Simulation summary

KScZr2O6 (space group No. 25) was studied in DFT-PBE, where its volume equals 14.5 Å³/atom. TaPtSe4 (space group No. 12) (pressure: 4 GPa) was studied in PBE+D3(BJ), where its volume equals 20.1 Å³/atom. MgSnO2 (space group No. 129) was studied in DFT (LDA), where its volume equals 14.2 Å³/atom. In4Te2SeS (space group No. 156) was studied in PBE+D3(BJ), where its volume equals 30.9 Å³/atom. Cs2AgGaCl6 (space group No. 123) was studied in SevenNet-0 (machine-learned potential), where its volume equals 29.6 Å³/atom. WMoS4 (space group No. 164) (-1% (0001) biaxial strain) was studied in CHGNet 0.3.0+D3(BJ) (machine-learned potential), where its volume equals 17.4 Å³/atom. Pt7NiGe2Si6 (space group Pm) was studied in SevenNet-0 (machine-learned potential), where its volume equals 15.4 Å³/atom. RuCo (space group Cm) was studied in DFT-PBEsol, where its volume equals 11.8 Å³/atom. Within PET-OMat-S (machine-learned potential), Au2Ni3Sn2 (space group No. 8) (uniaxial strain ε = -0.8% along [010]) is found to have a volume of 16.9 Å³/atom. In the lab, unstrained SnTe (Fm-3m) shows a volume of 31.45 Å³/atom (diffraction). Within DFT-PBEsol, cubic tin(II) telluride (-1% (110) biaxial strain) is found to have a volume of 30.5 Å³/atom. MgSc2C2 (space group No. 187) (+0.5% (0001) biaxial strain) was studied in DFT-PBE, where its volume equals 15.9 Å³/atom. When Ag (P63/mmc) is measured, the volume is 17.81 Å³/atom (diffraction). Within DFT-r2SCAN, hexagonal close-packed elemental silver is found to have a volume of 17.4 Å³/atom. Mg3Zn5S8 (space group No. 6) (-1% (100) biaxial strain) was studied in DFT-r2SCAN, where its volume equals 20.4 Å³/atom. GaVC2 (space group P3m1) (+1.5% uniaxial strain along [0001]) was studied in DFT-r2SCAN (remark: doubtful: it relaxed to a cell whose proportions differ from the given one's by over 8%), where its volume equals 12.1 Å³/atom. In experiments on CaF2 (Fm-3m), the volume is 13.58 Å³/atom (diffraction). Within vdW-DF, CaF2 (calcium fluoride) (space group No. 62) is found to have a volume of 13.2 Å³/atom. Within rVV10, NiBN2 (space group No. 187) is found to have a volume of 11.7 Å³/atom. As measured, unstrained Sr2MnO4 (I4/mmm) has a volume of 12.80 Å³/atom (diffraction). Within CHGNet 0.3.0 (machine-learned potential), Sr2MnO4 (space group No. 139) (-0.8% (001) biaxial strain) is found to have a volume of 13.3 Å³/atom. RuPdZn2 (space group No. 25) (+0.5% (010) biaxial strain) was studied in DFT (LDA), where its volume equals 13.4 Å³/atom. Within DFT (LDA), Ga3AlO6 (space group R3) (-1% biaxial strain in the (0001) plane) is found to have a volume of 9.1 Å³/atom. Within DFT-r2SCAN, orthorhombic perovskite strontium hafnate (space group No. 62) is found to have a volume of 13.6 Å³/atom. Within GFN1-xTB (tight binding), SnSi7C8 (space group P3m1) is found to have a volume of 11.5 Å³/atom. Within rev-vdW-DF2, ScGe2InTe5 (space group No. 156) is found to have a volume of 29.0 Å³/atom. TaHf2NbSi4 (space group No. 47) was studied in PET-MAD-S 1.6 (machine-learned potential), where its volume equals 16.6 Å³/atom. Within rev-vdW-DF2, Nb3VC4 (space group No. 221) is found to have a volume of 10.9 Å³/atom.